Crystal; Space group; System; measured; Theory; Remark; Result
EuZn2GaSi; I4mm; -; -; PBEsol+D3(BJ)+U; -; volume 17.6 Å³/atom
Pd2Mg3; P-3m1, No. 164; -; -; DFT (r2SCAN); -; density of states within about 0.2 eV of the Fermi level 0.362 states/eV per atom
MoVC; P2_1/m, No. 11; -; -; DFT (PBEsol); -; bulk modulus 258 GPa
Ta2NiAl3; P63/mmc; at 5 GPa; -; DFT (PBEsol); -; resistivity at 300 K 15.2 μΩ cm
TiNbWAl; I4/mmm, No. 139; -; -; SCAN; doubtful: it includes the strain energy of another functional's geometry; formation energy -0.26 eV/atom
Li3NbO4; I4/mmm; -; Li3NbO4 (C2/m): volume 9.39 Å³/atom (20 K, diffraction); DFT (r2SCAN); -; volume 8.9 Å³/atom
InAsO3; R3m, No. 160; -; -; DFT (r2SCAN); -; volume 15.6 Å³/atom
Ir2PdSi2; P4/mbm; -; -; DFT (PBEsol); -; bulk modulus 260 GPa
Pt2Ge3SeTe4; Imm2, No. 44; -; -; DFT (PBEsol); -; formation energy -0.11 eV/atom
Cu3InSnSe2; R-3m, No. 166; -; -; SG4; -; volume 18.2 Å³/atom
Ta2Zr3; Fmmm; -; -; MACE-MPA-0 (machine-learned potential); -; volume 21.1 Å³/atom
Sr2CdAsSb; Cmc2_1, No. 36; under biaxial strain of +0.5% in the (010) plane; -; DFT (r2SCAN); -; "energy relative to the unstrained cell 0.401 meV/atom; mean in-plane stress, positive in tension 0.405 GPa"
Y2SH4; R-3m, No. 166; -; -; DFT (PBEsol); -; volume 11.5 Å³/atom
LiHfRhPb; F-43m, No. 216; -; -; DFT (PBEsol); -; "lowest optical phonon at the zone centre (negative if imaginary) 130.7 cm⁻¹; mean electronic relative permittivity 19.18; long-wavelength refractive index (mean over directions) 4.380; birefringence (extraordinary less ordinary index) 0.000"
La2Pd2PBiO2; P4mm, No. 99; -; -; r2SCAN+D3(BJ)-ATM; -; volume 19.5 Å³/atom
Ca2In3GaTe8; Pm; -; -; HSEsol; -; lowest optical phonon at the zone centre (negative if imaginary) 28.33 cm⁻¹